Computed values

As measured, Bi12SiO20 (I23) has a C44 of 24.7 GPa (cubic, single crystal, 298 K). At the r²SCANh level, sillenite-type bismuth silicon oxide shows an elastic constant C33 of 133 GPa, an elastic constant C44 of 21.5 GPa and an elastic constant C66 of 21.5 GPa.
Experiment gives Bi (R-3m) a C33 of 38.11 GPa (single crystal, ultrasonic pulse echo), a C44 of 11.3 GPa (single crystal, 300 K) and a C66 of 19.4 GPa (single crystal, 301 K). According to HSE06+D3, rhombohedral bismuth has an elastic constant C33 of 53.7 GPa, an elastic constant C44 of 30.6 GPa and an elastic constant C66 of 35.5 GPa.
At the HSE06 level, zinc-blende CdSe in F-43m shows an elastic constant C33 of 63.1 GPa, an elastic constant C44 of 23.8 GPa and an elastic constant C66 of 23.8 GPa.
According to rVV10, BeAlSiO<sub>4</sub>(OH) in P2<sub>1</sub>/c has an elastic constant C33 of 299 GPa, an elastic constant C44 of 100 GPa and an elastic constant C66 of 73.6 GPa.
According to BEEF-vdW, gamma-tin nitride has an elastic constant C33 of 234 GPa, an elastic constant C44 of 123 GPa and an elastic constant C66 of 123 GPa.
As measured, Ho (P63/mmc) has a C33 of 79.6 GPa (single crystal) and a C44 of 25.9 GPa (single crystal). At the PBEsol level, hcp holmium in P6<sub>3</sub>/mmc shows an elastic constant C33 of 91.3 GPa, an elastic constant C44 of 27.5 GPa and an elastic constant C66 of 27.8 GPa.
At the optB86b-vdW level, Mo2N in I41/amd shows an elastic constant C33 of 404 GPa, an elastic constant C44 of 54.1 GPa and an elastic constant C66 of 152 GPa.
Experimentally, ZrSiO4 (I41/amd) has a C33 of 490.8 GPa (single crystal, 295 K, adiabatic), a C44 of 113.6 GPa (zircon) and a C66 of 48.3 GPa (zircon, single crystal, 298 K, nonmetamict). At the BEEF-vdW level, zirconium silicate in I4<sub>1</sub>/amd shows an elastic constant C33 of 435 GPa, an elastic constant C44 of 100 GPa and an elastic constant C66 of 47.7 GPa.
According to LDA, skutterudite rhodium triantimonide has an elastic constant C33 of 205 GPa, an elastic constant C44 of 51.1 GPa and an elastic constant C66 of 51.1 GPa.
At the BLYP level, C15 Laves phase TaV<sub>2</sub> shows an elastic constant C33 of 226 GPa, an elastic constant C44 of 23.8 GPa and an elastic constant C66 of 23.8 GPa.
According to optB88-vdW, dhcp lanthanum in P6<sub>3</sub>/mmc has an elastic constant C33 of 57.0 GPa, an elastic constant C44 of 14.7 GPa and an elastic constant C66 of 15.9 GPa.
At the LDA level, Hf2SnC MAX phase in P63/mmc shows an elastic constant C33 of 272 GPa, an elastic constant C44 of 111 GPa and an elastic constant C66 of 99.9 GPa.